{"formula": "Mn2Ti3SnO12", "sg": "P21", "xc": "r2SCAN+U", "volume [Å³ per atom]": 10.1}
{"formula": "hafnium titanate", "sg": "Pmma", "xc": "r2SCAN meta-GGA", "volume [Å³ per atom]": 12.7}
{"formula": "LiZr2N3", "sg": "C2/c", "xc": "r2SCAN meta-GGA", "volume [Å³ per atom]": 11.7}
{"formula": "BaBiMn3AlO7", "sg": "P31c", "xc": "r2SCAN+U", "volume [Å³ per atom]": 14.6}
{"formula": "Li3Ba5Ag2Te5F5", "sg": "P2/c", "xc": "HSE06 hybrid DFT", "volume [Å³ per atom]": 24.9}
{"formula": "Sc-Pt-Ga compound ScPt5Ga2", "sg": "Pbam", "xc": "r2SCAN meta-GGA", "volume [Å³ per atom]": 15.6}
{"formula": "LaRuOsSi2", "sg": "P4/nmm", "xc": "r2SCAN meta-GGA", "volume [Å³ per atom]": 17.7}
{"formula": "CdSnF6", "sg": "R-3", "observed": "volume = 15.06 Å³/atom (diffraction)", "xc": "r2SCAN+rVV10", "volume [Å³ per atom]": 14.2}
{"formula": "potassium copper tungsten oxide (KCu7W8O32)", "sg": "C2", "xc": "r2SCAN+U", "volume [Å³ per atom]": 11.2}
{"formula": "Zn23SnMo8N32", "sg": "Cm", "xc": "r2SCANh", "volume [Å³ per atom]": 12.2}
{"formula": "Sc2Re3Si", "sg": "P63/mmc", "xc": "r2SCAN meta-GGA", "volume [Å³ per atom]": 16.6}
{"formula": "RbGaH3", "sg": "P21/c", "xc": "r2SCAN meta-GGA", "volume [Å³ per atom]": 18.7}
{"formula": "silver hafnium titanium selenide (AgHfTi2Se6)", "sg": "P-31m", "xc": "r2SCAN meta-GGA", "volume [Å³ per atom]": 22.9}
{"formula": "Sr11P6O2", "sg": "Ibam", "xc": "r2SCAN meta-GGA", "volume [Å³ per atom]": 28.0}
{"formula": "Ba2TaNbC2N2", "sg": "Pmma", "xc": "r2SCAN meta-GGA", "volume [Å³ per atom]": 17.5}
{"formula": "lithium magnesium tungsten oxide (Li2Mg2W2O9)", "sg": "P3c1", "xc": "r2SCAN meta-GGA", "volume [Å³ per atom]": 10.5}
{"formula": "zirconium tin carbide (Zr2Sn2C)", "sg": "P-3m1", "xc": "r2SCAN meta-GGA", "volume [Å³ per atom]": 20.2}
{"formula": "molybdenum ruthenium boride (Mo2RuB2)", "sg": "P4/mbm", "xc": "r2SCAN meta-GGA", "volume [Å³ per atom]": 11.1}
{"formula": "Sr4Ti3GeO12", "sg": "P4/m", "xc": "r2SCAN meta-GGA", "volume [Å³ per atom]": 11.7}
{"formula": "V2GeAs", "sg": "P21/m", "xc": "r2SCAN meta-GGA", "volume [Å³ per atom]": 16.0}
{"formula": "yttrium scandium oxide (Y7ScO12)", "sg": "C2/c", "xc": "r2SCAN+rVV10", "volume [Å³ per atom]": 14.4}
{"formula": "lithium iron chromium oxide (Li4Fe3CrO8)", "sg": "P-4m2", "xc": "r2SCAN+U", "volume [Å³ per atom]": 8.8}
{"formula": "α-Mn-type Hf5Re24", "xc": "r2SCAN meta-GGA", "volume [Å³ per atom]": 15.8}
{"formula": "titanium aluminum silicide (TiAl2Si)", "sg": "I-4m2", "xc": "r2SCAN meta-GGA", "volume [Å³ per atom]": 14.6}